First-principles data

* Co3CuW2 (space group R-3m), lattice parameters set to Nb2Co3Cu values: DFT (PBEsol) polycrystalline transverse sound velocity 2.926 km s⁻¹, ΘD (elastic) 418.3 K
* CCuNO (space group Cm), +1.2% [010] uniaxial strain: DFT-LDA electron effective mass m* 1.53 mₑ
* MoPt2S6 (space group C2/m): r2SCAN+rVV10 mean distance d_avg of the 3 nearest atoms from the S site 2.415 Å
* AuBiLaSb (space group Pmm2): PET-OMAD-S (machine-learned potential) lowest Γ-point phonon frequency excluding acoustic modes (imaginary reported as negative) 28.55 1/cm
* Nb3Hf2Ta3C8 (space group P2/m): HSE12s density of states N(E) averaged over approximately EF ± 0.4 eV 0.256 states/eV per atom
* Ge4Hf2Ni4Ti (space group Immm): MACE-MPA-0 (machine-learned potential) bulk modulus K 160 GPa
* GeO6PbSe (space group P312), lattice parameters set to PbGeTeO6 values: r2SCAN meta-GGA Hill-averaged shear modulus GH 51.74 GPa, E_VRH 130.2 GPa, elastic constant C11 222.0 GPa, elastic constant C12 78.30 GPa, elastic constant C13 38.43 GPa
* S4Se2Sn2W (space group P-6m2), lattice parameters set to WMo2S4Se2 values: r2SCAN+D3(BJ) density of states N(E) averaged over approximately EF ± 0.2 eV 0.135 states/eV per atom
* NiCu3Al (space group I4mm): SG4 density of states N(E) averaged over approximately EF ± 0.2 eV 0.440 states/eV per atom
* GaS (space group R-3m), -1% biaxial strain in the (10-10) plane: MN12-SX calculated energy gap 2.54 eV; vs measured: GaS (3-layer polytype, R-3m): band gap 2.55 eV (film, room-temperature photoluminescence)
* ScTa6Nb2 (space group P-3m1), +2% uniaxial strain along [11-20]: r2SCAN meta-GGA strain averaged over the two transverse directions -0.733 %
* y-O7Si2Y2, (001)-plane biaxial strain: +2%: r2SCAN meta-GGA atomic volume 13.2 A^3/atom; vs measured: unstrained O7Si2Y2 (P21/m): volume 12.79 Å³/atom (diffraction)
* V3B2 (space group P4/mbm), +1.6% biaxial strain in the (001) plane, other dimensions held: r2SCAN meta-GGA (remark: doubtful: two programs disagree under PBEsol) spectral reflectance at 589 nm 53.32 %, optical constant k at λ = 589 nm 3.111, optical constant n at 193 nm 1.605, optical constant k at λ = 193 nm 2.529
* tetradymite (Bi2STe2) (space group R-3m): r2SCAN+rVV10 enthalpy of formation -0.35 eV per atom
* GaMoPt (space group Cmmm): r2SCAN meta-GGA enthalpy of formation -0.23 eV per atom
* Nb2Te9 (space group C2/c): HSE06+D3(BJ) calculated minimum vertical band gap 0.940 eV
* Cl6Mg2Pb (space group P-31m): DFT (PBEsol) electron effective mass m* 0.83 mₑ
* Cs2CrClBr5 (space group I4mm), +2.4% biaxial strain in the (001) plane: LAK magnetic moment per atom 0.22 μB/atom
* Nb10PdPt (space group C2/m): r2SCAN+SOC enthalpy of formation -0.19 eV per atom
* FGeH6N (space group R3m): PBEsol+D3 electron effective mass m* 0.54 mₑ
* F3NaYb (space group Pm-3m): r2SCAN meta-GGA atomic volume 15.8 A^3/atom
* Mg3MoO6 (space group R3): r2SCAN meta-GGA enthalpy of formation -2.70 eV per atom
* C8H6Br4 (space group P-1): HSE06+D3 atomic volume 15.5 A^3/atom; vs measured: volume 14.70 Å³/atom (100 K, diffraction)
* ZnCl2, sheet: r2SCAN meta-GGA electron affinity (EA) 2.84 eV